Computed values

At the r2SCAN meta-GGA level, Ba3NbFe2S9 in P-3m1 (at 0.5 GPa) shows a volume of 22.1 Å³ per atom. At the r2SCAN meta-GGA level, Fr4NaAg3S4 in C2/m (at 1 GPa) shows a volume of 33.7 Å³ per atom. At the PET-OMat-S (machine-learned potential) level, Fe1 Sc4 Zn3 in P4/mmm shows a volume of 17.9 Å³ per atom. At the r2SCAN meta-GGA level, ordered Na0.25Li0.75HSe in P2 shows a volume of 19.8 Å³ per atom. According to DFT (PBEsol), Ag7 Zn3 in C2/m ((001) in-plane biaxial strain of -1%) has a volume of 15.7 Å³ per atom. According to SCAN, Ga1 Mn2 Ta1 in P4/mmm has a volume of 13.3 Å³ per atom. According to MACE-MPA-0 (machine-learned potential), Ba1 Ca1 Co1 Mn1 O5 in I4/mmm (+1% uniaxial strain parallel to [001]) has a volume of 13.2 Å³ per atom. At the PET-OMAD-S (machine-learned potential) level, Ag3 Pd2 Sn1 in C2 (at 10 gigapascals) shows a volume of 15.5 Å³ per atom. In the lab, C2H4N4 (P21/c) at ambient pressure shows a volume of 10.23 Å³/atom (200 K, diffraction). At the r2SCAN+D3(BJ) level, C2H4N4 in P21/c (at 1 gigapascals) shows a volume of 9.6 Å³ per atom. According to vdW-DF2, Cr1 Fe1 O6 Sr4 in C2/m (+1.6% uniaxial strain parallel to [001]) (remark: doubtful) has a volume of 15.7 Å³ per atom. At the r2SCAN meta-GGA level, ordered Mg0.125Cd0.5Zn0.375S in P3m1 shows a volume of 22.8 Å³ per atom. In experiments on unstrained La3 Nb1 O7 (Cmcm), the volume is 15.01 Å³/atom (diffraction). According to r2SCAN meta-GGA, La3 Nb1 O7 in Cmcm (+1.6% uniaxial strain parallel to [010]) has a volume of 15.1 Å³ per atom. According to rVV10, Cr1 Ir1 Te1 in Cmcm (at 2 gigapascals) has a volume of 20.1 Å³ per atom. At the r2SCAN+rVV10 level, ordered CGe0.5Si0.5 in R3m ((0001) in-plane biaxial strain of -1%) shows a volume of 11.8 Å³ per atom. At the AM05 level, Ni1 S3 Sr1 in P63/mmc shows a volume of 19.3 Å³ per atom. According to r2SCAN meta-GGA, F5 In1 Nb1 in Imma has a volume of 18.4 Å³ per atom. According to rev-vdW-DF2, S1 Sb2 Se1 Te1 in C2/m ((100) in-plane biaxial strain of -3%) has a volume of 27.4 Å³ per atom. According to r2SCAN meta-GGA, In1 O1 Sm3 in Pm-3m has a volume of 25.2 Å³ per atom. According to r2SCAN meta-GGA, Ir3 Y2 Zr1 in P4/mmm ((001) in-plane biaxial strain of -2%) has a volume of 18.8 Å³ per atom. At the AM05 level, C1 Ti2 in P-3m1 shows a volume of 12.9 Å³ per atom. According to rSCAN, ordered Si0.125Ge0.875 in P-4m2 (at 1.5 gigapascals) has a volume of 22.0 Å³ per atom. At the r2SCAN meta-GGA level, SnPb2TeO4Br2 in Amm2 (-2.4% biaxial strain in the (100) plane) shows a volume of 19.6 Å³ per atom. At the DFT (PBEsol) level, Ge1 Hf1 Ru1 in Pnma shows a volume of 16.2 Å³ per atom. According to r2SCAN meta-GGA, Fe5Si in P4/mmm has a volume of 11.5 Å³ per atom.